Calculated properties

MgPd2Sb (Fm-3m)
functional: DFT (PBE)
formation enthalpy: -0.6 eV per atom

Cr2SnO6 (P42/mnm)
functional: r2SCAN meta-GGA
atomic volume: 10 A^3/atom

KPO3 (Pnma)
functional: r2SCAN meta-GGA
atomic volume: 16 A^3/atom
expt.: volume 17.11 Å³/atom (diffraction)

AgMnCrO4 (Imma)
functional: r2SCAN+U
atomic volume: 11 A^3/atom

YTi3(BO3)4 (R32)
functional: r2SCAN meta-GGA
atomic volume: 10 A^3/atom

Pt4Se3Br2 (C2/c)
functional: HSE06 hybrid DFT
calculated min. direct gap: 1.58 eV

rock-salt barium oxide
functional: HSEsol
total magnetic moment per atom: 0.0 μB/atom

MgZnTi2O6 (R3)
functional: HSE06 hybrid DFT
calculated min. direct gap: 5.11 eV
calculated density: 4.56 g/cm^3
energy above the convex hull of competing phases: 12 meV atom⁻¹